First-principles data

Formula  Symmetry  System  measured  Functional  Remark  Result
Sc2TeSe  R-3m  -  -  PBEsol  -  vL (polycrystal) 4.799 km/s; S-wave velocity of the polycrystalline material 2.584 km/s; Debye temperature derived from elastic moduli 306.7 K
ErPdBi  F-43m  -  -  MACE-MPA-0 (machine-learned potential)  -  mean atomic volume 24.8 Å^3/atom
hexagonal Pd2Ge  P-62m  under +1.8% shear between [0001] and [11-20]  -  SevenNet-l3i5 (machine-learned potential)  -  E_strained − E_unstrained 0.723 meV per atom; shear stress σs 0.830 GPa
Rb2ZrClI5  I4mm  -  -  r2SCAN+rVV10+SOC  doubtful  me* 1.10 m_e
MgCdZn2O4  I-4m2  -  -  PBEsol+D3(BJ)  doubtful: the gap is so narrow that the bands may be inverted  hole eff. mass (directional harmonic avg.) 0.668 m_e
ZrTaTi2  Fm-3m  -  -  SCAN  -  density of states within about 0.2 eV of the Fermi energy 1.954 states/eV per atom; mean Fermi speed 3.164 10⁵ m/s
zinc metasilicate ilmenite  -  -  ZnSiO3 (C2/c): volume 11.05 Å³/atom (diffraction)  MACE-MPA-0 (machine-learned potential)  -  mean atomic volume 9.3 Å^3/atom
LaAuGa6  P4/mmm  at 15 GPa  -  HSE06  -  density of states within about 0.2 eV of the Fermi energy 0.171 states/eV per atom
Fe3Cd  Cmmm  -  -  PET-OMat-S (machine-learned potential)  doubtful: the cells may differ in a second way, such as a distortion that only some of them made, so their differences needn't come from the stated change  mean atomic volume 14.0 Å^3/atom
NaLuO2  P63/mmc  at 2 GPa  -  N12  -  total (electronic + ionic) dielectric constant 13.4
Mg3Ru2Ag  P4/mmm  -  -  PBEsol  -  elastic stiffness constant C13 75.13 GPa; elastic stiffness constant C33 150.4 GPa; elastic stiffness constant C44 59.78 GPa; largest single-site spin moment (m_max) 0.645 μ_B; direction-averaged Drude plasma frequency 4.642 eV; ħω_p,ab 4.829 eV
HgSbP  P3m1  -  -  PET-OMAD-S (machine-learned potential)  -  lowest q = 0 optical phonon frequency ν_opt (minus sign if imaginary) 72.74 1/cm